First-principles data

According to r2SCAN, a 2D slab of ScBCO has a calculated minimum direct energy gap of 0.642 eV.
At the GW (G₀W₀@LDA) level, NaFeN in #186 (-1% equibiaxial strain in (101̄0)) shows a calculated minimum direct energy gap of 0.692 eV.
According to HSE06@PBE, MgSnO₂ in #129 has a calculated minimum direct energy gap of 2.364 eV.
Experiment gives AlP (F-43m) a smallest direct gap of 3.63 eV (zincblende, 4 K, optical). According to LDA, zinc-blende aluminum monophosphide in #216 has a calculated minimum direct energy gap of 3.065 eV.
According to r2SCAN, a sheet of Mo2S3Se (-1.5% uniaxial strain along a shortest lattice vector) has a calculated minimum direct energy gap of 1.763 eV.
At the LAK level, LiSbS₂ in #166 (under uniaxial strain of +2% in the [112̄0] direction) shows a calculated minimum direct energy gap of 1.413 eV.
Experiment gives unstrained TiO2 (anatase, I41/amd) a smallest direct gap of 3.5 eV. According to GW (G₀W₀@PBEsol), titanium(IV) oxide (anatase) (under uniaxial strain of -0.5% in the [110] direction) has a calculated minimum direct energy gap of 3.962 eV.
According to GLLB-SC, Li2NbBiO6 in R-3 (+0.75% uniaxial strain along [0001]) has a calculated minimum direct energy gap of 3.290 eV.
According to HSE06@PBE, CsTaS₃ in #186 (+1% equibiaxial strain in (0001)) has a calculated minimum direct energy gap of 1.320 eV.
At the HSE06@PBE level, Cd₃In₂SnO₈ in #8 shows a calculated minimum direct energy gap of 1.664 eV.
At the GW (G₀W₀@PBE) level, ScInGaN₃ in #156 (under uniaxial strain of +1.5% in the [11̄00] direction) shows a calculated minimum direct energy gap of 1.260 eV.
According to r2SCAN+rVV10, ordered Si₀.₅Ge₀.₅ in #44 has a calculated minimum direct energy gap of 0.612 eV.
As measured, ZnO (P63mc) has a band gap of 3.37 eV (powder, 10 K, photoluminescence). At the WC level, B4 zinc monoxide shows a calculated minimum direct energy gap of 0.702 eV.
At the PBE level, SnSi₂ in #119 shows a calculated minimum direct energy gap of 0.358 eV.
At the r2SCAN0 level, cesium lithium lanthanum chloride in #123 (-1% equibiaxial strain in (001)) shows a calculated minimum direct energy gap of 5.986 eV.
According to HSE06@PBE, ordered Ba₀.₅Sr₀.₅ZrO₃ in #25 has a calculated minimum direct energy gap of 5.266 eV.
Experiment gives unstrained Hf2SSe3 (alloy, P-3m1) a band gap of 1.35 eV (300 K, optical absorption edge). At the GW (G₀W₀@PBE) level, Hf2SSe3 in P3m1 (-1% biaxial strain in the (0001) plane) shows a calculated minimum direct energy gap of 2.007 eV.
At the LDA level, La₂Mn₂O₃Se₂ in #139 shows a calculated minimum direct energy gap of 0.755 eV.
Experimentally, Na3Sb (hexagonal, P63/mmc) has a band gap of 1.1 eV (n-type photocathode). At the HSE06 level, hexagonal Na3Sb in P63/mmc (+1.5% biaxial strain in the (0001) plane, other dimensions held) shows a calculated minimum direct energy gap of 0.989 eV.
At the HSE06@PBE level, ordered Na₀.₅Li₀.₅Ta₀.₅Nb₀.₅O₃ in #146 (under uniaxial strain of +2.4% in the [0001] direction) shows a calculated minimum direct energy gap of 6.240 eV.
Experimentally, Ru2Ge3 (P-4c2) has a band gap of 0.34 eV (tetragonal high-temperature phase, high-temperature phase, gap derived from resistivity, resistivity vs temperature). At the HSE06 level, Ru2Ge3 in P-4c2 shows a calculated minimum direct energy gap of 0.779 eV.
At the HSE06@PBE level, Ca2PF in P-3m1 shows a calculated minimum direct energy gap of 1.031 eV.
According to PBEsol, cesium hexabromoselenate(IV) in #225 has a calculated minimum direct energy gap of 2.033 eV.
Experiment gives GaSe (R3m) a band gap of 2.0 eV. At the r2SCAN+D4 level, γ-gallium monoselenide in #160 shows a calculated minimum direct energy gap of 1.477 eV.
At the PBEsol level, Ba2Nb2O7 in Cmc21 shows a calculated minimum direct energy gap of 2.674 eV.
At the GW (G₀W₀@PBE) level, PbSiC₂ in #186 shows a calculated minimum direct energy gap of 1.476 eV.
According to PBE0@PBE, ordered InSe₀.₅S₀.₅ in #187 has a calculated minimum direct energy gap of 1.773 eV.
In the lab, unstrained BaTiO3 (tetragonal, P4mm) shows a smallest direct gap of 3.05 eV (single crystal, 298 K, from k^2 extrapolation, optical absorption edge). At the HSE06 level, tetragonal perovskite barium metatitanate (under uniaxial strain of +0.5% in the [001] direction) shows a calculated minimum direct energy gap of 3.831 eV.
According to PBE0@PBE, Ga₂B₃N₃As₂ in #8 (pressure: 6 GPa) has a calculated minimum direct energy gap of 2.626 eV.
At the PBEsol level, HfSn₃S₈ in #166 (+0.5% equibiaxial strain in (0001)) shows a calculated minimum direct energy gap of 0.711 eV.
At the HSE06@PBE level, ordered GaSe₀.₅S₀.₅ in #31 shows a calculated minimum direct energy gap of 2.213 eV.
Experiment gives GaS (P63/mmc) a smallest direct gap of 2.79 eV (powder, diffuse reflectance). According to rev-vdW-DF2, β-gallium monosulfide has a calculated minimum direct energy gap of 1.528 eV.